Calculated properties

## ordered In0.25Ga0.25Al0.5N (Amm2, No. 38)
r2SCAN results
calculated density: 5.148 g/cm^3
mean nearest-neighbor separation: 1.928 Å
lattice parameter a: 3.220 Å
lattice constant b: 6.458 Å
length of lattice vector c: 9.138 Å
average distance from the N site to its 4 nearest neighbors: 1.979 Å

## NiPd2Ta (P4/mmm, No. 123), under biaxial strain of -2.4% in the (001) plane
r2SCAN+SOC results
density of states N(E) averaged over approximately E_F ± 0.2 eV: 1.209 states/eV per atom
highest spin moment of any atom: 0.275 μB
maximum on-site orbital magnetic moment (absolute value): 0.077 μB

## ordered Ga0.5Al0.5As0.25Sb0.75 (Cm, No. 8)
PET-OMat-S (machine-learned potential) results
heat of formation: -0.19 eV/atom

## ZnPdY2O6 (R-3, No. 148)
r2SCAN results
remark: without LO-TO splitting
highest-frequency Γ mode without LO–TO splitting: 643 cm-1

## IrHfLiSi (F-43m, No. 216)
HSE12 results
computed minimum direct band gap: 3.339 eV

## hexagonal GaTe (P63/mmc), -2.4% uniaxial strain along [1-100]
r2SCAN+D3(BJ) results
lattice parameter a: 4.002 Å
length of lattice vector c: 17.08 Å
calculated density: 5.452 g/cm^3
mean nearest-neighbor separation: 2.533 Å
shortest Te–neighbor distance in the first coordination shell: 2.642 Å
distance from tellurium to the furthest atom in its first coordination sphere: 2.659 Å
measured: unstrained GaTe (GaS type, P63/mmc): a = 4.06, c = 16.96 Å; unstrained GaTe (monoclinic, C2/m): density = 5.44 g/cm³

## ZnBaSi (P-6m2, No. 187)
PBEsol results
density of states N(E) averaged over approximately E_F ± 0.2 eV: 0.539 states/eV per atom
average v_F: 2.190 10⁵ m/s
arithmetic mean of the Voigt and Reuss shear moduli: 32.85 GPa
E_Hill: 80.68 GPa
C11: 102.9 GPa
C12: 31.90 GPa

## BaS2 (I4/mmm, No. 139)
PET-MAD-S 1.6 (machine-learned potential) results
V/N: 28.4 Å³/atom
measured: BaS2 (C2/c): volume = 29.04 Å³/atom (diffraction)

## 1T-SnSe2 (P-3m1, No. 164), uniaxial strain ∥ [0001]: +2%, transverse dimensions constant
rev-vdW-DF2 results
strain energy: 0.773 meV per atom
σ_uniaxial (tensile > 0): 0.498 GPa

## AuCa2 (Cmce, No. 64), uniaxial strain ∥ [100]: +1%, transverse dimensions constant
BLYP results
density of states N(E) averaged over approximately E_F ± 0.2 eV: 0.832 states/eV per atom

## CaCsSbBr6 (P312, No. 149)
DSH results
computed minimum direct band gap: 5.253 eV

## Re8Mo (I4/mmm, No. 139)
r2SCAN results
calculated density: 19.62 g/cm^3
mean nearest-neighbor separation: 2.683 Å
lattice parameter a: 9.311 Å
length of lattice vector c: 3.096 Å
average distance from the Re site to its 14 nearest neighbors: 2.864 Å

## Al4Ga2ZnLa (P4/mmm, No. 123)
r2SCAN+SOC results
density of states N(E) averaged over approximately E_F ± 0.2 eV: 0.321 states/eV per atom

## Bi2SiO5 (Cmc21), -1.5% biaxial strain in the (100) plane, other dimensions held
r2SCAN results
lowest q = 0 optical phonon frequency ν_opt (minus sign if imaginary): 58.22 cm-1
relative permittivity ε_r (electronic contribution, averaged over directions): 4.610
direction-averaged n(0): 2.147

## Al2PdPtZr2 (P-6m2, No. 187)
PET-OMAD-S (machine-learned potential) results
remark: without LO-TO splitting
highest-frequency Γ mode without LO–TO splitting: 325 cm-1

## ZrMoSe3Te (P3m1), +1% biaxial strain in the (0001) plane
rVV10 results
lowest q = 0 optical phonon frequency ν_opt (minus sign if imaginary): 17.70 cm-1

## La2Rh4NiPdB2 (I4/mmm)
PBEsol+SOC results
density of states N(E) averaged over approximately E_F ± 0.2 eV: 0.170 states/eV per atom

## ScLuNa2SeS3 (Pm, No. 6)
r2SCAN+SOC results
reciprocal of the direction-averaged inverse hole effective mass: 0.499 mₑ

## ZnMg3RbPAs2 (Pmm2, No. 25), at the lattice parameters of CsMg3ZnPAs2
LAK results
computed bandgap: 1.68 eV

## Cs2TeBr3Cl3 (Cm, No. 8)
BLYP results
heat of formation: -1.25 eV/atom

## ZnThN2 (Pmmn)
revTPSS results
effective mass of electrons: 0.23 mₑ

## ordered Ag2TiSe0.5S0.5Te2 (Cm, No. 8)
PBEsol results
V/N: 26.9 Å³/atom

## HgRuZr2 (P4/mmm, No. 123)
PBEsol results
remark: without LO-TO splitting
highest-frequency Γ mode without LO–TO splitting: 221 cm-1

## ordered MgS0.6Se0.4 (Cm, No. 8), +2.4% (001) biaxial strain, out-of-plane dimension fixed
PBEsol results
remark: without LO-TO splitting
highest-frequency Γ mode without LO–TO splitting: 338 cm-1

## As4O5 (P21/m, No. 11)
PBEsol+D3(BJ) results
reciprocal of the direction-averaged inverse hole effective mass: 1.784 mₑ

## AlMoTi2C2 (P63mc, No. 186)
r2SCAN results
basal-plane ρ_e-ph at 300 K: 35.18 μΩ cm
c-axis electron-phonon resistivity at 300 K: 75.39 μΩ cm
electron-phonon interaction constant lambda: 0.327
conduction-electron mean free path at 300 K: 5.161 nm

## AlCl3 (R-3, No. 148), at p = 3 GPa
r2SCANh results
computed bandgap: 6.70 eV

## NiBaO3 (P63mc, No. 186), under biaxial strain of +2% in the (0001) plane
HSE06 results
computed bandgap: 3.17 eV

## AgVZr (P4/nmm, No. 129)
PET-OMat-S (machine-learned potential) results
bulk modulus K: 100 GPa

## Au3Ag3Al2 (P-62m)
BEEF-vdW results
remark: doubtful: it includes the strain energy of another functional's geometry
heat of formation: -0.17 eV/atom

## SnZnAg2S4 (I-42m, No. 121)
PET-OMAD-S (machine-learned potential) results
V/N: 22.3 Å³/atom

## Cr2Se3S (Cm)
r2SCAN+rVV10 results
remark: doubtful: it relaxed to a cell whose proportions differ from the given one's by over 8%
V/N: 19.7 Å³/atom